Calculated properties

According to DFT-PBEsol, MgZnTe2 (space group P3m1) has an elastic constant C13 of 27.21 GPa, an elastic constant C33 of 78.92 GPa, an elastic constant C44 of 12.02 GPa, a Poisson's ratio (Hill average) of 0.336, a longitudinal speed of sound in a polycrystal of 3.659 km/s and a transverse speed of sound in a polycrystal of 1.818 km/s.

According to DFT-PBE, purple plague (AuAl2) (space group Fm-3m) has a density of states within about 0.2 eV of the Fermi level of 0.305 states/eV per atom and a mean Fermi velocity of 10.94 10⁵ m/s.

According to DFT-r2SCAN, tetragonal In2AlN2As (space group I-4m2) has a formation energy of -0.4 eV per atom.

At the GLLB-SC level, tetragonal MgZn2S3 (space group I-4m2) (keeping the CdZn2S3 lattice) shows an electron effective mass of 0.23 electron masses.

Experimentally, LiCl (Fm-3m) has a band gap of 9.5 eV (rock-salt, approximate). At the DFT-r2SCAN level, rock-salt LiCl shows a theoretical band gap of 7.3 eV.

According to DFT-PBEsol, HfSiC2 (space group P3m1) (-0.8% uniaxial strain along [1-100]) has a volume of 13 Å³ per atom.

At the PET-MAD-S 1.6 (machine-learned potential) level, rhombohedral AgAl6 (space group R-3) shows a bulk modulus of 92 GPa.

At the DFT-r2SCAN level, B2 YCu shows an electron-phonon coupling constant λ of 0.412 and an electrons' mean free path at 300 K of 6.340 nm.

At the PET-OMAD-S (machine-learned potential) level, rhombohedral CaCdC2O6 (space group R-3) shows a bulk modulus of 90 GPa.

According to DFT-r2SCAN, trigonal ZrMoN (space group P3m1) (remark: without LO-TO splitting) has a highest zone-center phonon of 540 cm⁻¹.

Measurements on AlF3 (R-3c) find a volume of 10.90 Å³/atom (diffraction). According to DFT-PBE, rhombohedral AlF3 has a volume of 12 Å³ per atom.

According to AM05, cubic MoRu2Al (space group Fm-3m) has a volume of 14 Å³ per atom.

According to PET-OMAD-S+D3(BJ) (machine-learned potential), rhombohedral ordered Ga0.5Al0.5N (space group R3m) ([1-100] axis strained uniaxially by +0.5%) has a volume of 11 Å³ per atom.

At the DFT-PBEsol level, hexagonal NbB2 ([0001] axis strained uniaxially by +0.5%) shows a resistivity times mean free path, ρλ (in the basal plane) of 6.001 10⁻¹⁶ Ω m², a resistivity times mean free path, ρλ (along c) of 6.079 10⁻¹⁶ Ω m², an energy relative to the unstrained cell of 0.237 meV/atom and a uniaxial stress, positive in tension of 1.901 GPa.

At the PBE+D3(BJ) level, hexagonal LiAgGe (space group P63/mmc) shows a density of states within about 0.2 eV of the Fermi level of 0.294 states/eV per atom.

According to DFT-PBEsol, SrSi2 (space group P-3m1) has a lowest optical phonon at the zone centre (negative if imaginary) of 157.2 cm⁻¹, a resistivity from phonons at 300 K (in the basal plane) of 19.47 μΩ cm, a resistivity from phonons at 300 K (along c) of 34.33 μΩ cm, an electron-phonon coupling constant λ of 0.245 and an electrons' mean free path at 300 K of 14.10 nm.

At the DFT (LDA) level, zinc-blende BN (ε_biax = +1% in the (111) plane) shows an electron effective mass of 0.38 electron masses.

Experiment gives Mo0.5Ru0.5 (alloy) a band gap of 0 eV (a metal, no gap). At the DFT-PBEsol level, hexagonal RuMo (space group P-6m2) shows a theoretical band gap of 0.0 eV.

According to PBEsol+D3(BJ), trigonal ordered Hg0.5Zn0.5S (space group P3m1) has a hole mass (harmonic mean over directions) of 0.164 m_e.

At the HSE06@PBE level, cubic perovskite CsCaF3 (space group Pm-3m) shows a theoretical band gap of 9.3 eV.

At the DFT-r2SCAN level, tetragonal ordered Hf0.5Zr0.5C (space group I41/amd) shows a volume of 13 Å³ per atom.

When ScNiSb (F-43m) is measured, the thermal conductivity is 8.1 W/(m K) (295 K, measured total). At the DFT-PBEsol level, half-Heusler ScNiSb (space group F-43m) shows a lowest optical phonon at the zone centre (negative if imaginary) of 204.6 cm⁻¹, a mean lattice thermal conductivity at 300 K of 15.28 W/(m K) and a mean lattice thermal conductivity at 300 K with a single isotope of each element of 15.76 W/(m K).

At the PET-OMAD-S (machine-learned potential) level, Ga2PN (space group P-4m2) shows a shear modulus (Hill average) of 65.31 GPa, a Young's modulus (Hill average) of 164.6 GPa, a highest zone-centre vibration of the computed cell of 512.3 cm⁻¹, an energy of mixing from GaP and GaN in the F-43m structure of 211.4 meV/atom, a Poisson's ratio (Hill average) of 0.260 and a longitudinal speed of sound in a polycrystal of 6.357 km/s.

At the DFT-PBEsol level, trigonal BeMgZnTe3 (space group P3m1) shows a volume of 28 Å³ per atom.

Experimentally, K2HgO2 (I4/mmm) has a volume of 21.42 Å³/atom (diffraction). According to DFT-PBEsol, tetragonal K2HgO2 (space group I4/mmm) has a volume of 21 Å³ per atom.

In experiments on unstrained CdS (P63mc), the thermal conductivity is 15.91 W/(m K) (298 K) and the thermal conductivity is 20 W/(m K) (along c, 300 K). In experiments on unstrained CdS (greenockite, P63mc), the thermal conductivity is 14 W/(m K) (in the basal plane). According to PET-OMat-S (machine-learned potential), wurtzite CdS (space group P63mc) (+1.5% biaxial strain in the (0001) plane) has a mean lattice thermal conductivity at 300 K of 14.84 W/(m K), a lattice thermal conductivity across the c axis at 300 K of 14.63 W/(m K), a lattice thermal conductivity along the c axis at 300 K of 15.23 W/(m K) and a mean lattice thermal conductivity at 300 K with a single isotope of each element of 15.43 W/(m K).

Experimentally, Cu (Fm-3m) at ambient pressure has a shear modulus of 48.3 GPa (293 K, 99.9% purity) and a C11 of 168.3 GPa (single crystal, 298 K). Experimentally, Cu (fcc, Fm-3m) at ambient pressure has a Young's modulus of 125 GPa and a C12 of 123 GPa (single crystal, 298 K). At the DFT-PBEsol level, cubic Cu (space group Fm-3m) (at 3 GPa) shows a density of states within about 0.2 eV of the Fermi level of 0.293 states/eV per atom, a mean Fermi velocity of 11.01 10⁵ m/s, a shear modulus (Hill average) of 62.50 GPa, a Young's modulus (Hill average) of 168.0 GPa, an elastic constant C11 of 221.7 GPa and an elastic constant C12 of 158.5 GPa.

According to DFT-PBEsol, cubic Zr3Sc (space group Pm-3m) has a density of 5.940 g/cm³, a mean distance to the nearest neighbour of 3.158 Å, a lattice constant a of 4.466 Å and a mean distance from the Sc site to its 12 nearest neighbours of 3.158 Å.

In experiments on SiC (F-43m), the hole mass is 0.45 m_e (3C). At the DFT-PBE level, 3C-SiC (space group F-43m) shows a hole mass (harmonic mean over directions) of 0.507 m_e.

At the PBE0 level, Nowotny–Juza LiZnP ([001] axis strained uniaxially by -1%) shows a theoretical smallest direct gap of 3.118 eV.

According to DFT-r2SCAN, tetragonal BaO2 (ε_biax = +1.2% in the (001) plane) has a lowest optical phonon at the zone centre (negative if imaginary) of 149.9 cm⁻¹.

At the DFT-PBEsol level, L12 HfAl3 (space group Pm-3m) shows a shear modulus (Hill average) of 68.66 GPa, a Young's modulus (Hill average) of 170.7 GPa, an elastic constant C11 of 186.9 GPa, an elastic constant C12 of 72.70 GPa, an elastic constant C44 of 77.67 GPa and a Poisson's ratio (Hill average) of 0.243.